Computed values

Formula & Symmetry & System & measured & Theory & Remark & Result \\
\hline
CsZnInCl$_{6}$ & P312, trigonal & - & - & HSE06 & - & lattice constant a 6.537 Å; lattice constant c 7.879 Å; ρ$_{calc}$ 2.994 g/cm3; average distance from each atom to its closest neighbor 2.602 Å; shortest interatomic distance 2.484 Å \\
TiS2 & I41/amd & - & - & SCAN+rVV10 & - & calculated occupied-unoccupied gap 0.000 eV \\
GeS (germanium(II) sulfide) & P3m1, trigonal & - & GeS (Pnma): smallest direct gap 1.59 eV (single crystal, 295 K, photoreflectance) & r2SCAN+rVV10 & doubtful: it relaxed to a cell whose proportions differ from the given one's by over 8% & calculated smallest valence-to-conduction band gap at the same k-point 2.114 eV \\
Ti4Pt2Si3Ge & Amm2 & - & - & PET-MAD-S 1.6 (machine-learned potential) & - & formation energy per atom -0.88 eV per atom \\
vacancy-ordered double perovskite caesium zirconium chloride (111) surface & - & film thickness 12.0 Å & - & HSEsol & - & VBM depth below vacuum 7.79 eV \\
NaTaN$_{2}$ (110) surface & I-42d, tetragonal & film thickness 3.8 Å & - & r2SCAN & - & surface energy σ 1.97 J m-2 \\
MoCu$_{5}$ (110) surface & P4/mmm, tetragonal & film thickness 9.0 Å & - & r2SCAN & - & average distance from each atom to its closest neighbor 2.487 Å; z$_{max}$ − z$_{min}$ of the slab's atomic positions 7.124 Å; shortest interatomic distance 2.439 Å \\
Nb$_{4}$W$_{3}$Mo$_{2}$ & P-3m1, trigonal & - & - & PBEsol & - & density of states within about 0.2 eV of the Fermi energy 0.504 states/eV per atom; Hill shear modulus 99.45 GPa; Hill-averaged Young's modulus 263.2 GPa; C$_{11}$ 376.1 GPa; C$_{12}$ 182.4 GPa; C$_{13}$ 190.8 GPa \\